CdTiH3F3 [Pmmm] (+1.2% uniaxial strain along [010]) was studied in revPBE, where its near-Fermi-level density of states (DOS, window half-width ≈ 0.2 eV) equals 0.127 states/eV per atom, its degree of spin polarisation around E<sub>F</sub> equals 73.41 % and its largest atomic spin magnetic moment equals 0.376 μB. Within PBE, NbCoB [P-62m, #189] (remark: doubtful) is found to have a near-Fermi-level density of states (DOS, window half-width ≈ 0.2 eV) of 0.865 states/eV per atom, a degree of spin polarisation around E<sub>F</sub> of 11.93 % and a largest atomic spin magnetic moment of 0.253 μB. SrI2 [Pnma] (-1.5% uniaxial strain along [100]) was studied in PET-MAD-S 1.6 (machine-learned potential), where its average volume per atom equals 43.1 Å3/atom. As measured, unstrained SrI2 (Pnma) has a volume of 42.38 Å³/atom (diffraction). Zn<sub>3</sub>InAlO<sub>6</sub> [R3m, #160] (under biaxial strain of +1% in the (0001) plane) was studied in PET-OMat-S (machine-learned potential), where its strain-induced change in total energy equals 1.768 meV per atom and its half-trace of the in-plane stress tensor (compression negative) equals 2.329 GPa. In2Hf2O7 [C2/m] (on the lattice of In2Ge2O7) was studied in LDA (remark: doubtful), where its reciprocal of the direction-averaged inverse hole effective mass equals 1.481 m_e. Within LDA, trigonal selenium (ε_[11-20] = -1%, uniaxial) (remark: doubtful: it relaxed to a cell whose proportions differ from the given one's by over 8%) is found to have a reciprocal of the direction-averaged inverse hole effective mass of 0.171 m_e, a strain-induced change in total energy of 0.309 meV per atom and a σ (uniaxial, tension positive) of -0.358 GPa. Experimentally, unstrained Se (trigonal, P3121) has a hole mass of 1.4 m_e (density-of-states). Within PBEsol, Fe<sub>2</sub>Co<sub>2</sub>PtNi<sub>3</sub> [P4mm, #99] is found to have a net magnetic moment μ of 1.40 μB/atom. Within PBE, Mg<sub>2</sub>AuIn [Pmm2, #25] is found to have a maximum first-shell bond length around indium of 3.461 Å. Pb2MoWO8 [I-4] (-2% uniaxial strain along [110]) was studied in PBE, where its strain-induced change in total energy equals 1.611 meV per atom and its σ (uniaxial, tension positive) equals -1.652 GPa. Within r²SCAN, Heusler MnCo<sub>2</sub>Si [Fm-3m, #225] (lattice fixed to that of MnCo<sub>2</sub>Ge) is found to have a net magnetic moment μ of 1.26 μB/atom. In the lab, unstrained MnCo2Si (Heusler L2_1, Fm-3m) shows a saturation moment per atom of 1.25 μB (low temperature magnetometry). Within PBEsol, cubic perovskite rubidium zinc fluoride (under biaxial strain of +2% in the (110) plane, other dimensions fixed) is found to have a softest optical mode frequency at q = 0 (negative if unstable) of 103.3 1/cm, a direction-averaged optical dielectric constant of 2.535 and a mean long-wavelength refractive index of 1.592. In the lab, unstrained RbZnF3 (Pm-3m) shows a refractive index of 1.508 (powder, at 589 nm, grain immersion). ordered HgS<sub>0.5</sub>Se<sub>0.5</sub> [P3m1, #156] (under biaxial strain of +2.4% in the (0001) plane) was studied in LDA, where its strain-induced change in total energy equals 7.576 meV per atom and its half-trace of the in-plane stress tensor (compression negative) equals 1.935 GPa.